DFT-LDA run on PtNi3 (space group Pmmm) finished: magnetization M = 0.59 Bohr magnetons per atom; vs observed: Ni0.75Pt0.25 (alloy): saturation moment per atom 0.44 μB
AM05 run on Co1 Fe1 Ni2 (space group #166), (0001) in-plane biaxial strain of -1.5%, no out-of-plane cell relaxation finished: magnetization M = 1.31 Bohr magnetons per atom
PBE+U run on Fe1 O3 Sc1 (space group #9) finished: magnetization M = 0.00 Bohr magnetons per atom
GGA-PBEsol run on CoTa2 (space group Fm-3m) finished: magnetization M = 0.26 Bohr magnetons per atom
vdW-DF-cx run on Co1 Fe1 Mn1 (space group #107) finished: magnetization M = 0.00 Bohr magnetons per atom
GGA-PBEsol run on B1 Fe1 Ni1 (space group #8) finished: magnetization M = 0.71 Bohr magnetons per atom
PBE+U run on Ba1 La3 Ni2 O8 (space group #38) finished: magnetization M = 0.21 Bohr magnetons per atom
GGA-PBEsol run on Fe1 Ni1 O4 Zn1 (space group #74) finished: magnetization M = 0.00 Bohr magnetons per atom
GGA-PBE run on Cu1 Fe1 O4, isolated sheet finished: magnetization M = 0.46 Bohr magnetons per atom
PBE+U run on Co1 F3 Na1 (space group #63) finished: magnetization M = 0.60 Bohr magnetons per atom
GGA-PBEsol run on Br1 Cr1 Mg1 P1 (space group #25) finished: magnetization M = 1.00 Bohr magnetons per atom
PBE+rVV10L run on As1 Cl1 Mn2 (space group #187) finished: magnetization M = 0.00 Bohr magnetons per atom
GGA-PBEsol run on rhombohedral LaFeO₃, (0001) biaxial strain, ε = -4.5% finished: magnetization M = 0.00 Bohr magnetons per atom; vs observed: unstrained LaFeO3 (orthorhombic perovskite, Pnma): saturation moment per atom 0.0088 μB (single crystal, in a saturating field, weak ferromagnetic moment of canted antiferromagnet)
PBE+U run on O6 Sn2 Sr2 V1 (space group #64) finished: magnetization M = 0.00 Bohr magnetons per atom
GGA-PBE run on H1 Ni2 (space group #166), uniaxial [0001] strain of -1% finished: magnetization M = 0.14 Bohr magnetons per atom
r²SCAN run on Co2PdPtCu4 (space group P4mm), +1.5% biaxial strain in the (001) plane finished: magnetization M = 0.51 Bohr magnetons per atom
GGA-PBEsol run on L12 FeNi₃ (space group #221) finished: magnetization M = 1.17 Bohr magnetons per atom; vs observed: saturation moment per atom 1.22 μB (single crystal, 300 K, atomically ordered, volume magnetization)
PBE+D3(BJ) run on Cl3 I3 Ti2 (space group #38), uniaxial [100] strain of -1% finished: magnetization M = 0.04 Bohr magnetons per atom
GGA-PBE run on Eu1 O2 Sr1 (space group #10), +3.6% [001] uniaxial strain, lateral dimensions fixed finished: magnetization M = 1.75 Bohr magnetons per atom
PBE+U run on Gd1 La1 P10 (space group #11) finished: magnetization M = 0.58 Bohr magnetons per atom
GGA-PBE run on kappa-Fe₃AlC (space group #221), (110) in-plane biaxial strain of -2.25%, no out-of-plane cell relaxation finished: magnetization M = 0.60 Bohr magnetons per atom
DFT-LDA run on C1 Mn3 Sn1 (space group #166) finished: magnetization M = 0.00 Bohr magnetons per atom; vs observed: C1 Mn3 Sn1 (perovskite, Pm-3m): saturation moment per atom 0.42 μB (ferromagnetic, per Mn atom)
r²SCAN run on Ca2 O6 Ti1 V1 (space group #123) (remark: doubtful) finished: magnetization M = 0.10 Bohr magnetons per atom
WC run on Al1 Mn2 Nb1 (space group #225), FM finished: magnetization M = 0.50 Bohr magnetons per atom
PBE+U run on O15 Rb2 V5 Y1 (space group #65) finished: magnetization M = 0.00 Bohr magnetons per atom
AM05 run on CuRu (space group Pm-3m), on the lattice of TiRu finished: magnetization M = 0.00 Bohr magnetons per atom
DFT-LDA run on S8 Sn3 V1 (space group #10), uniaxial [100] strain of -0.75% finished: magnetization M = 0.06 Bohr magnetons per atom
DFT-LDA run on O6 Ru1 Sn1 Sr2 (space group #12), (100) biaxial strain, ε = +1% finished: magnetization M = 0.20 Bohr magnetons per atom
DFT-LDA run on Co2PtPd (space group Pmmm), -0.75% biaxial strain in the (001) plane finished: magnetization M = 1.06 Bohr magnetons per atom
PBE+D2 run on tolbachite (CuCl₂) (space group #12) finished: magnetization M = 0.00 Bohr magnetons per atom
WC run on Nd1 Pd2 Si2 (space group #139), (001) biaxial strain, ε = +1.6% finished: magnetization M = 0.67 Bohr magnetons per atom
GGA-PBEsol run on Co (space group #227) finished: magnetization M = 1.73 Bohr magnetons per atom; vs observed: Co (P63/mmc): saturation moment per atom 1.71 μB